GGA-PBE run on In2AlSb3 in P3m1 finished: atomic volume = 34.3 A^3/atom
MACE-MPA-0 (machine-learned potential) run on TaW2CN2 in P3m1 (remark: without LO-TO splitting) finished: maximum zone-center phonon frequency (no LO-TO splitting) = 464 cm^-1
SevenNet-l3i5 (machine-learned potential) run on cesium tetrachlorocuprate(II) (Cs2CuCl4) in I4/mmm (remark: without LO-TO splitting) finished: maximum zone-center phonon frequency (no LO-TO splitting) = 255 cm^-1
LAK run on Fe2Co2N in P4/mmm finished: density of states N(E) averaged over approximately EF ± 0.2 eV = 0.485 states/eV per atom, spin polarisation near the Fermi level = -79.55 %, highest spin magnetic moment among all atomic sites = 2.905 Bohr magnetons
GGA-PBE run on Li8HfO6 in R-3, +3.6% biaxial strain in the (0001) plane finished: conduction-band effective mass = 0.66 m0
rSCAN run on P2O3 in P42/mcm finished: calculated VBM–CBM gap = 0.00 eV
r²SCAN run on O'3-NaNiO2 in C2/m, -2.4% biaxial strain in the (001) plane finished: atomic volume = 9.4 A^3/atom [experiment: unstrained NaNiO2 (C2/m): volume = 9.98 Å³/atom (diffraction)]
GGA-PBE run on Nb7Mn6B2C6 in P6/m finished: atomic volume = 11.5 A^3/atom
LDA run on Ba2AgAuBi2 in P-6m2 finished: G_Hill = 26.22 GPa, Young's modulus (Voigt–Reuss–Hill average) = 66.41 GPa, C11 = 108.6 GPa, C12 = 51.34 GPa, C13 = 25.12 GPa, C33 = 50.41 GPa
GGA-PBEsol run on HfSn3S8 in Cmmm, at 1.5 GPa finished: atomic volume = 21.8 A^3/atom
HSE06@PBE run on ZrSi5C6 in P3m1 finished: calculated VBM–CBM gap = 1.78 eV
PET-OMAD-S (machine-learned potential) run on silicon carbide (SiC) in R3m finished: atomic volume = 10.8 A^3/atom [experiment: SiC (P3m1): volume = 10.33 Å³/atom (diffraction)]
GGA-PBE run on ordered Ge2.5Si0.5N4 in R-3m, -1.5% biaxial strain in the (0001) plane finished: calculated lowest direct band-gap energy E_dir = 2.142 eV
MACE-MPA-0 (machine-learned potential) run on MnFeCo2Ni4 in Pmm2, +2.4% uniaxial strain along [001] finished: atomic volume = 11.5 A^3/atom
PET-OMat-S (machine-learned potential) run on RuIr2NiSi8 in Cm finished: G_Hill = 38.71 GPa, Young's modulus (Voigt–Reuss–Hill average) = 107.8 GPa, polycrystalline Poisson's ratio ν (Hill average) = 0.393, longitudinal sound velocity vl (polycrystalline) = 5.559 km/s, polycrystalline transverse sound velocity = 2.335 km/s, Debye temperature (elastic) = 318.9 K
WC run on Pt2GeSi in P4/mmm finished: density of states N(E) averaged over approximately EF ± 0.2 eV = 0.494 states/eV per atom, mean Fermi speed = 6.677 10⁵ m/s